DFT results

Calculations on CuTe (space group Fm-3m) with DFT (PBEsol) yield an average volume per atom of 19.6 Å³/atom. When CuTe (Pmmn) is measured, the volume is 22.45 Å³/atom (diffraction).
Calculations on CoPd₃ (space group Pm3̄m, #221) with DFT (PBE) yield an average volume per atom of 14.4 Å³/atom.
With MACE-MPA-0 (machine-learned potential), we obtain for Cr₃CuN (space group Pm3̄m, #221) an average volume per atom of 10.6 Å³/atom.
Calculations on tetragonal WSi₂ with MACE-MPA-0 (machine-learned potential) yield an average volume per atom of 13.5 Å³/atom. Measurements on it find a volume of 13.48 Å³/atom (diffraction).
Calculations on TiNbW₂Al₁₂ (space group I4/mmm, #139) with DFT (PBEsol) yield an average volume per atom of 15.2 Å³/atom.
Calculations on Ba₂AlNbO₆ (space group P4/mmm, #123) with DFT (PBE) yield an average volume per atom of 13.1 Å³/atom.
Calculations on B₆AlInP₄As₄ (space group P1, #1) with PET-MAD-S 1.6 (machine-learned potential) yield an average volume per atom of 15.0 Å³/atom.
Calculations on 3C-Ag with DFT (r2SCAN) yield an average volume per atom of 17.3 Å³/atom. Measurements on it find a volume of 17.05 Å³/atom (293 K, diffraction).
With DFT (LDA), we obtain for MgTiO₃ (space group P4mm, #99) an average volume per atom of 11.7 Å³/atom. In the lab, MgTiO3 (R-3) shows a volume of 10.26 Å³/atom (diffraction).
Calculations on W₂MoSi₆ (space group Fmmm, #69) with SevenNet-0 (machine-learned potential) yield an average volume per atom of 13.7 Å³/atom.
Calculations on Al6As2PSb3 (space group Cm) with PET-OMat-S (machine-learned potential) yield an average volume per atom of 26.3 Å³/atom.
With MACE-MPA-0 (machine-learned potential), we obtain for CaMgS₂ (space group R3̄m, #166) an average volume per atom of 20.5 Å³/atom.